{"formula": "RuNiGe2", "sg": "P21", "case": "-2.4% biaxial strain in the (010) plane", "xc": "PET-OMat-S (machine-learned potential)", "volume per atom [A^3/atom]": 13.6}
{"formula": "Li8HfO6", "sg": "R-3", "case": "at 9 GPa", "xc": "PBEsol", "volume per atom [A^3/atom]": 8.1}
{"formula": "cinnabar-type CdTe", "xc": "optB86b-vdW", "remark": "doubtful: it includes the strain energy of another functional's geometry", "total energy with respect to the NaCl-type structure [meV per atom]": -32.18}
{"formula": "MoNbN2", "sg": "P-3m1", "xc": "PET-MAD-S 1.6 (machine-learned potential)", "remark": "without LO-TO splitting", "highest phonon wavenumber at q = 0 (without LO–TO splitting) [cm⁻¹]": 637}
{"formula": "Ni2InSb", "sg": "Pmn21", "case": "-1.5% uniaxial strain along [001]", "xc": "PBEsol", "unit cell dimension a [Å]": 3.859, "length of lattice vector b [Å]": 6.136, "length of lattice vector c [Å]": 5.396, "ρ [g cm⁻³]": 9.201, "average nearest-neighbour interatomic distance [Å]": 2.564, "minimum first-shell coordination distance d_min of Sb [Å]": 2.524}
{"formula": "Ti2ZrHfO8", "sg": "Imm2", "case": "+1.6% (001) biaxial strain, out-of-plane dimension fixed", "xc": "PBEsol", "average nearest-neighbour interatomic distance [Å]": 1.976, "minimum first-shell coordination distance d_min of Hf [Å]": 2.080, "longest Hf bond length in the first coordination shell [Å]": 2.097}
{"formula": "face-centered cubic Ir", "xc": "PBEsol", "elastic stiffness c44 [GPa]": 284.9, "Poisson's ratio (Hill)": 0.240, "polycrystalline longitudinal sound velocity [km s⁻¹]": 5.623, "transverse sound velocity v_t of the polycrystalline aggregate [km s⁻¹]": 3.287, "elastic Debye temperature θ_D [K]": 449.3, "measured": "C44 = 256 GPa (single crystal, 300 K), Poisson's ratio = 0.262 (fcc, 298 K, annealed), longitudinal speed of sound = 5380 m/s, or 5.38 km/s (fcc, 293 K), transverse speed of sound = 3.29 km/s (polycrystal), Debye temperature = 420 K (low-temperature value)"}
{"formula": "Ru2NbHfO8", "sg": "C2/m", "xc": "MACE-MPA-0 (machine-learned potential)", "bulk modulus B_0 [GPa]": 200}
{"formula": "Ti2SnPb3O9", "sg": "Pmm2", "xc": "PBEsol", "volume per atom [A^3/atom]": 13.0}
{"formula": "AlAgAu", "sg": "R3m", "xc": "PET-OMAD-S (machine-learned potential)", "G_VRH [GPa]": 24.12, "Hill Young's modulus E_H [GPa]": 67.40, "elastic stiffness c11 [GPa]": 123.9, "elastic stiffness c12 [GPa]": 88.18, "elastic stiffness c13 [GPa]": 99.90, "elastic stiffness c33 [GPa]": 194.6}
{"formula": "MgGeO3", "sg": "C2/m", "case": "(001) in-plane biaxial strain of +1%", "xc": "MACE-MPA-0 (machine-learned potential)", "energy difference ΔE with respect to the unstrained lattice [meV per atom]": 1.767, "⟨σ_∥⟩ (tension positive) [GPa]": 2.451}
{"formula": "ZrHfO4", "sg": "R-3m", "case": "pressurized to 6 GPa", "xc": "PBEsol", "volume per atom [A^3/atom]": 10.5}